At the r²SCAN+rVV10 level, C$_{18}$H$_{22}$CoN$_{4}$O$_{16}$ (P$\bar{1}$, no. 2) shows an atomic volume of 9.8 Å³/atom.

According to r2SCAN, InZr$_{4}$Ge (P4/mcc, no. 124) has an atomic volume of 21.5 Å³/atom.

According to r²SCAN+rVV10, CsLiPbSe2 (C2/m) has an atomic volume of 33.7 Å³/atom.

At the r²SCAN+rVV10 level, LuNa$_{3}$I$_{6}$ (C2, no. 5) shows an atomic volume of 36.9 Å³/atom.

According to r2SCAN, SnScO$_{2}$ (R$\bar{3}$m, no. 166) has an atomic volume of 14.9 Å³/atom.

At the r2SCAN level, palladium(II,IV) fluoride (PdF$_{3}$) (R$\bar{3}$c, no. 167) shows an atomic volume of 12.9 Å³/atom. When it is measured, the volume is 12.78 Å³/atom (diffraction).

According to r²SCAN+U, TiNiY$_{2}$O$_{6}$ (R3, no. 146) has an atomic volume of 11.6 Å³/atom.

At the r2SCAN level, Cu$_{3}$CaS$_{3}$ (R$\bar{3}$, no. 148) shows an atomic volume of 17.9 Å³/atom.

According to r2SCAN, Au$_{3}$PdSr$_{2}$Ge$_{4}$ (P$\bar{4}$m2, no. 115) has an atomic volume of 21.1 Å³/atom.

At the r2SCAN level, InTlF$_{6}$ (P$\bar{3}$1c, no. 163) shows an atomic volume of 15.0 Å³/atom.

According to r2SCAN, GaZr$_{2}$Ge$_{3}$ (Amm2, no. 38) has an atomic volume of 18.1 Å³/atom.

At the r2SCAN level, NpInAgS$_{4}$ (Imma, no. 74) shows an atomic volume of 24.2 Å³/atom.

At the r²SCAN+rVV10 level, Cs2NiRh2Se4 (Fmmm) shows an atomic volume of 27.1 Å³/atom.

At the r²SCAN+rVV10 level, NbTl$_{2}$RbO$_{4}$ (Pmn2$_{1}$, no. 31) shows an atomic volume of 21.8 Å³/atom.

According to r²SCAN+rVV10, YSn2Te4 (Cmcm) has an atomic volume of 31.9 Å³/atom.

At the r2SCAN level, RhBa$_{2}$H$_{5}$ (I4mm, no. 107) shows an atomic volume of 16.2 Å³/atom.

At the r2SCAN level, ZnIr$_{3}$Ru$_{2}$ (P4/mmm, no. 123) shows an atomic volume of 13.9 Å³/atom.

According to r²SCAN+U, Ta$_{2}$Co$_{2}$O$_{7}$ (C2/m, no. 12) has an atomic volume of 13.4 Å³/atom.

At the r2SCAN level, Rh$_{2}$NiS$_{4}$ (Imma, no. 74) shows an atomic volume of 16.2 Å³/atom.

According to r²SCAN+rVV10, ThHgK$_{2}$I$_{6}$ (R3, no. 146) has an atomic volume of 49.0 Å³/atom.

According to r2SCAN, ordered Hf$_{0.5}$Ti$_{0.5}$Pd$_{7}$ (P4/mmm, no. 123) has an atomic volume of 15.2 Å³/atom.

At the r2SCAN level, Co$_{2}$MnMo (Fm$\bar{3}$m, no. 225) shows an atomic volume of 12.7 Å³/atom.

At the r2SCAN level, InNi$_{2}$Mg$_{3}$ (Fd$\bar{3}$m, no. 227) shows an atomic volume of 17.0 Å³/atom.

According to r2SCAN, Au$_{9}$Ag$_{2}$Sr$_{3}$ (Immm, no. 71) has an atomic volume of 22.4 Å³/atom.

According to r2SCAN, Y3ScC2S2 (P3m1) has an atomic volume of 18.2 Å³/atom.

At the r2SCAN level, Cu$_{3}$ZrSc$_{2}$ (Cmmm, no. 65) shows an atomic volume of 17.1 Å³/atom.

At the r2SCAN level, Hf2Ni3P3 (Pnma) shows an atomic volume of 13.6 Å³/atom.

At the r2SCAN level, NbGa2 (I41/amd) shows an atomic volume of 16.1 Å³/atom.

According to r2SCAN, CsRe(CN)$_{3}$ (Fm$\bar{3}$m, cubic) has an atomic volume of 17.8 Å³/atom.

At the r2SCAN level, Pt$_{5}$FeV$_{4}$ (P4/mmm, no. 123) shows an atomic volume of 14.0 Å³/atom.

According to r²SCAN+rVV10, UK$_{2}$GeTe$_{4}$ (P2/m, no. 10) has an atomic volume of 34.6 Å³/atom.

At the r²SCAN+rVV10 level, PtBa$_{2}$SbN (P4/mmm, no. 123) shows an atomic volume of 27.4 Å³/atom.